Simulation summary

With HSE06 + SOC, we obtain for electrons in La2O2(CO3) [Ama2] a thermoelectric power (TEP) at 900 K with doping of 1e+18 per cubic centimetre of -714 μV/K, a thermoelectric power (TEP) at 900 K with doping of 1e+19 per cubic centimetre of -516 μV/K, a thermoelectric power (TEP) at 900 K with doping of 1e+20 per cubic centimetre of -319 μV/K and a thermoelectric power (TEP) at 900 K with doping of 1e+21 per cubic centimetre of -130 μV/K.

Calculations on W2C [Pbcn] with r²SCAN yield a percentage change in lattice constant a for a volume change of 1% of 0.29, an axial strain εb (%) at a volume strain of 1% of 0.36 and a percent c-axis strain at 1% volumetric strain of 0.35.

With r²SCAN, we obtain for cubic BaLaRh4 [No. 216] a Drude plasma energy of 4.1 eV, an rms electron speed at EF of 0.43 ×10⁶ m/s, a total DOS at the Fermi level (both spins) of 0.65 per eV per atom, an electron-phonon coupling parameter λep of 0.50, an electron-phonon coupling parameter for transport of 0.52 and a phonon energy at which the cumulative transport electron-phonon coupling reaches half its total of 12 meV.

With r²SCAN+U and HSE06, we obtain for trigonal Fe2ScF9 [No. 164] a frequency of the highest polar LO mode of 692 cm-1.

With r²SCAN and r²SCAN+rVV10, we obtain for orthorhombic ordered Ga0.2Al0.8Sb [No. 44] a low-frequency dielectric constant of 12.2.

Calculations on C40 TiSi2 (at 300 K) with r²SCAN yield a frequency at 50% cumulative lattice thermal conductivity of 140 cm-1 and a frequency at 90% cumulative lattice thermal conductivity of 267 cm-1.

Calculations on Sr2Cu2ZnO2Se2 [I4/mmm] with r²SCAN yield a dNN(Zn–O) of 2.03 Å, a dNN(Cu–Se) of 2.51 Å and a dNN(Sr–O) of 2.59 Å.

Calculations on hexagonal La7Pd3 [No. 186] with r²SCAN yield an electron-phonon coupling parameter λep of 0.82, a percentage of the electron-phonon coupling constant λ from the three lowest branches of 12 %, a critical temperature for superconductivity of 3.0 K, a superconducting Tc from anisotropic theory of 2.9 K, a superconducting transition temperature from the McMillan formula of 3.2 K and a Tc (Allen-Dynes) of 3.3 K. Experimentally, it has a superconducting temperature of 1.45 K (from the heat capacity's jump, on a polycrystal).